Simulation summary

Task: estimate the r2SCAN+U result for CuBe4CoO6 [R-3m].
Answer: crystal density 4.51 g/cm³ and signed distance to the hull of all other phases (positive above) 16 meV atom⁻¹

Task: estimate the r2SCAN+U result for Mg3MnO4 [R-3m, No. 166].
Answer: calculated E_g^dir 3.40 eV

Q: What does MPB, on r2SCAN with the gap of HSE06 give for Cu4Al4Si7P12Se4 [P-4, No. 81]?
A: The minimum pitch between two waveguides at 1310 nm is 1027 nm.

Task: estimate the a model fitted to full electron-phonon transport (PBEsol, on bands fitted to HSE06's, with spin-orbit coupling) result for AgAlTe2 [P-4m2] (carriers: holes).
Answer: peak directionally averaged thermoelectric power factor for holes, predicted by a model fit to full matrix elements 9.6 μW/(cm K²)

Task: estimate the HSE result for HgBe4Te5 [I-4m2, No. 119].
Answer: calculated E_g^dir 2.24 eV

Task: estimate the r²SCAN result for CuPdTe [Pnma, No. 62].
Answer: atomic volume 18.4 A^3/atom

Task: estimate the RPBE result for Li2BaW2O8 [C2/c] (compare: mixture).
Answer: RPBE band gap 4.98 eV

Task: estimate the HSE result for alpha-V2O5 [Pmmn, No. 59].
Answer: calculated E_g^dir 3.63 eV
In the lab, V2O5 (Pmmn) shows a smallest direct gap of 2.3 eV (powder, diffuse reflectance).

Task: estimate the r2SCAN, from the Fermi surface result for Ba3Ta4O12 [Im-3m].
Answer: mean plasma frequency 3.67 eV

Q: What does r²SCAN give for LiPb2 [P-3m1, No. 164]?
A: The crystal density is 8.61 g/cm³, the cohesive energy is 2.56 eV/atom and the density of states at the Fermi level is 0.293 per eV per atom.

Task: estimate the Meep, on r2SCAN with the gap of HSE06 result for LN-type ZnTiO3.
Answer: polarization extinction ratio (PER) of the wire grid at 193 nm 40.6 dB and wire-grid transmission for the passed polarisation at 193 nm 28 %

Task: estimate the r²SCAN result for GdB3O6 [P-6c2, No. 188].
Answer: formation energy from the elements -2.84 eV/atom